First-principles data

| Compound | Space group | System | Method | Remark | Average volume per atom [Å^3/atom] | measured |
|---|---|---|---|---|---|---|
| tetragonal Sr2SnTiO6 | P4/mmm, tetragonal | started as P4/mmm | PBEsol | - | 12.6 | - |
| rhombohedral Li8Ni2Ge3 | R-3c, rhombohedral | - | PBE | - | 14.1 | - |
| monoclinic Nb2Mo2Se5S | Pm, monoclinic | +1.6% biaxial strain in the (001) plane | GFN1-xTB (tight binding) | - | 19.2 | - |
| Ge2SiC | P-4m2 | +1% biaxial strain in the (100) plane | optB86b-vdW | - | 16.8 | - |
| austenitic Ni2MnGa | - | - | PBE | - | 12.2 | - |
| L10 NiFe | P4/mmm, tetragonal | at 10 GPa | EAM (force field) | - | 10.0 | NiFe (P4/mmm) at ambient pressure: volume 11.49 Å³/atom (diffraction) |
| monoclinic TiTa5Ru6 | P2/m, monoclinic | -3% biaxial strain in the (010) plane | PBE | - | 15.3 | - |
| MoWO4 | Pc | - | SevenNet-l3i5 (machine-learned potential) | doubtful: it relaxed to a cell whose proportions differ from the given one's by over 8% | 11.7 | - |
| orthorhombic CoNiSi2 | Pmn2_1, orthorhombic | - | PBEsol | - | 11.6 | - |
| 2H-CuInO2 | P63/mmc | -1.2% biaxial strain in the (0001) plane | MACE-MPA-0 (machine-learned potential) | - | 14.2 | unstrained CuInO2 (R-3m): volume 13.60 Å³/atom (diffraction) |
| orthorhombic TiTaNbRu3 | Pmm2, orthorhombic | -1.5% biaxial strain in the (001) plane | PET-OMAD-S (machine-learned potential) | - | 14.9 | - |
| cubic Ge (germanium) | Ia-3, cubic | - | GFN1-xTB (tight binding) | - | 22.6 | Ge (Fd-3m): volume 22.64 Å³/atom (298 K, diffraction) |
| rhombohedral Cd2Hg2ZnTe5 | R3m, rhombohedral | +1.5% biaxial strain in the (0001) plane | MACE-MPA-0 (machine-learned potential) | - | 36.2 | - |
| tetragonal YTi2Pb2Sb | P4mm, tetragonal | at 2 GPa | MACE-MPA-0 (machine-learned potential) | - | 25.6 | - |
| monoclinic Sn2CGe | Pm, monoclinic | - | PET-OMat-S (machine-learned potential) | - | 20.2 | - |
| rhombohedral Li4AgInSn2 | R-3m, rhombohedral | - | PET-OMat-S (machine-learned potential) | - | 18.6 | - |
| Mg2HfGeO6 | R3 | at 4 GPa | SevenNet-l3i5+D3(BJ) (machine-learned potential) | - | 10.3 | - |
| orthorhombic In2TeS | Fmmm, orthorhombic | +2% biaxial strain in the (100) plane | r2SCAN | - | 31.2 | - |
| orthorhombic FeSbAs | Pmn2_1, orthorhombic | +1% biaxial strain in the (001) plane | PBE | - | 18.0 | - |
| orthorhombic Pb2BiTaO6 | Pmm2, orthorhombic | - | rVV10 | - | 17.3 | - |
| tetragonal Pb2SnHfO6 | P4mm, tetragonal | - | PBE | - | 14.4 | - |
| orthorhombic WGe2SiO8 | Cmm2, orthorhombic | - | LDA | - | 9.4 | - |
| tetragonal MnFeGe4 | I422, tetragonal | +2% biaxial strain in the (100) plane | SevenNet-l3i5 (machine-learned potential) | - | 14.8 | - |
| Cd3ZnS3Se | R3m | +1.6% biaxial strain in the (10-10) plane | PBEsol+D3 | - | 23.5 | - |
| cristobalite-like boron phosphate | - | - | PBEsol | - | 10.7 | volume 10.38 Å³/atom (diffraction) |
| B11 TiCu | - | +1.5% biaxial strain in the (110) plane | LDA | - | 13.6 | unstrained TiCu (P4/nmm): volume 14.22 Å³/atom (diffraction) |
| FeCoSi4 | R-3m | -1.2% biaxial strain in the (0001) plane | MACE-MPA-0 (machine-learned potential) | - | 12.8 | - |
| cubic ZnTe (zinc telluride) | F-43m, cubic | - | BLYP+D3 | - | 29.7 | volume 28.22 Å³/atom (diffraction) |
| rock salt cesium fluoride | - | at 1 GPa | r2SCAN+rVV10 | - | 25.6 | CsF (Fm-3m) at ambient pressure: volume 27.11 Å³/atom (diffraction) |
| hexagonal In2GaAs3 | P6_3mc, hexagonal | +1% biaxial strain in the (0001) plane | LDA | - | 26.2 | - |
| cubic perovskite cesium tin bromide | - | - | PBEsol | - | 38.1 | - |
| tetragonal YSc2AlN4 | I4/mmm, tetragonal | - | PET-OMat-S (machine-learned potential) | - | 11.8 | - |